Simulation summary

compound  symmetry  functional  remark  result  measured
cinnabar (mercury sulfide)  -  r2SCAN+rVV10  without LO-TO splitting  highest optical phonon frequency at Γ 339 1/cm  highest zone-centre phonon = 347.6 cm⁻¹ (cinnabar, powder, Raman spectroscopy)
Rb2PdF6  Fm-3m  r2SCAN meta-GGA  -  V/N 17.3 Å^3/atom  volume = 17.48 Å³/atom (diffraction)
SrPbO2  P21/m  r2SCAN+rVV10  without LO-TO splitting  highest optical phonon frequency at Γ 567 1/cm  -
Zr5GaSn3  P63/mcm, No. 193  r2SCAN meta-GGA  -  D_calc 7.59 g/cm^3; energy above the lowest-energy combination of other phases -62 meV/atom; cohesive energy of the solid 5.29 eV per atom; density of states at the Fermi level 0.62 per eV per atom  -